## In3Ag5O4 (space group Cmmm, No. 65)
DFT-PBE results
V/N: 18 Å3/atom

## ZrTiTa2Si2 (space group Amm2), at 12 GPa
DFT (r2SCAN) results
near-Fermi-level density of states (DOS, window half-width ≈ 0.2 eV): 0.698 states/eV per atom

## rock-salt InN, started as Pmmn
GFN1-xTB (tight binding) results
E − EZB: 133.6 meV atom⁻¹

## Cs2TlBiBr6 (space group Fm-3m, No. 225)
HSE06@PBE results
computed direct band gap: 2.231 eV

## LaMnCo (space group Imma, No. 74), -3% biaxial strain in the (001) plane
DFT-PBE results
net magnetic moment μ: 1.0 μB/atom

## Ta2O5 (space group Pmm2, No. 25)
DFT-PBE results
computed band gap: 2.0 eV
measured: Ta2O5 (phase not stated): band gap 3.9 eV

## Al2Ga4P3As3 (space group P1, No. 1), -3% uniaxial strain along [010], other dimensions held
r2SCAN+D3(BJ)-ATM results
direction-averaged hole mass mh (harmonic mean): 0.238 m0
strain energy Es: 10.17 meV atom⁻¹
uniaxial tensile stress (negative in compression): -5.139 GPa

## TaSnPtS6 (space group P3m1, No. 156), at 3 GPa
rev-vdW-DF2 results
cell parameter a: 3.510 angstrom
c-axis lattice parameter: 16.07 angstrom
crystal density: 6.653 g/cm^3
mean nearest-neighbour distance: 2.473 angstrom
minimum first-shell distance around Sn: 2.540 angstrom
longest Sn–neighbour distance in the first coordination sphere: 2.542 angstrom

## MnBi (space group P63/mmc, No. 194), -2.25% biaxial strain in the (11-20) plane, other dimensions held
DFT (LDA) results
near-Fermi-level density of states (DOS, window half-width ≈ 0.2 eV): 1.020 states/eV per atom
Fermi-surface average of vF: 2.696 10⁵ m/s
spin polarization ratio near the Fermi energy: -41.72 %
largest local magnetic moment (spin contribution): 2.717 μB
strain energy Es: 9.946 meV atom⁻¹
direction-averaged in-plane stress σip (positive for tension): -3.193 GPa
measured: MnBi (P63/mmc): ordered moment 3.9 μB (for Mn, at 5 K, by neutron diffraction, on a single crystal)

## rock-salt InSb, +1% uniaxial strain along [111], other dimensions held
PET-MAD-S 1.6 (machine-learned potential) results
remark: without LO-TO splitting
ω_max(Γ): 96 cm-1
measured: unstrained InSb (zinc blende, F-43m): highest zone-centre phonon 180 cm⁻¹ (Raman spectroscopy)

## sulvanite-type Cu3NbS4 (space group P-43m)
hybrid DFT (HSE06) results
computed direct band gap: 3.133 eV

## Ba2PbZrO6 (space group P4/mmm, No. 123)
DFT (r2SCAN) results
crystal density: 7.261 g/cm^3
mean nearest-neighbour distance: 2.278 angstrom
cell parameter a: 5.995 angstrom
c-axis lattice parameter: 4.258 angstrom
⟨dNN⟩ (Zr site, 6-fold coordination): 2.096 angstrom

## Mn3Pd3AsP2 (space group P-6)
DFT-PBEsol results
net magnetic moment μ: 1.1 μB/atom

## Na2ZnHfO4 (space group C2/m, No. 12), +2.4% shear strain between [010] and [100]
DFT-PBEsol results
lowest zone-centre optic mode frequency (negative when imaginary): 102.3 cm-1

## CaTiO2S (space group P4/mmm, No. 123)
PET-MAD-S 1.6+D3(BJ) (machine-learned potential) results
V/N: 14 Å3/atom

## Ta2Ag (space group I4/mcm, No. 140)
PET-OMat-S (machine-learned potential) results
lowest zone-centre optic mode frequency (negative when imaginary): 32.33 cm-1

## CdSe (space group F-43m, No. 216), on the lattice of CdS
DFT-PBEsol results
computed band gap: 0.7 eV
measured: unstrained CdSe (zincblende, F-43m): band gap 1.7 eV (300 K)

## Cu2InAlSe4 (space group I-4, No. 82)
DFT-PBEsol results
remark: doubtful: the gap is so narrow that the bands may be inverted
electron band mass: 0.04 m0

## PtHf (space group P4/mmm, No. 123)
DFT-PBEsol results
V/N: 18 Å3/atom
measured: PtHf (Pm-3m): volume 16.85 Å³/atom (diffraction)

## Mg6TeSO12 (space group R-3, No. 148)
DFT-PBEsol results
electron band mass: 0.45 m0

## TiGeO4 (space group Pnc2, No. 30), on the lattice of SnGeO4
DFT-PBE results
εs: 53

## AgPb3 (space group I4/mmm, No. 139), -0.75% biaxial strain in the (100) plane
EAM (force field) results
V/N: 27 Å3/atom

## Ge2Al2Te5 (space group P-3m1, No. 164)
DFT (LDA) results
ΔEf: -0.2 eV per atom

## RbFeHfF7 (space group Cmcm, No. 63)
PBE+U results
largest local magnetic moment (spin contribution): 3.800 μB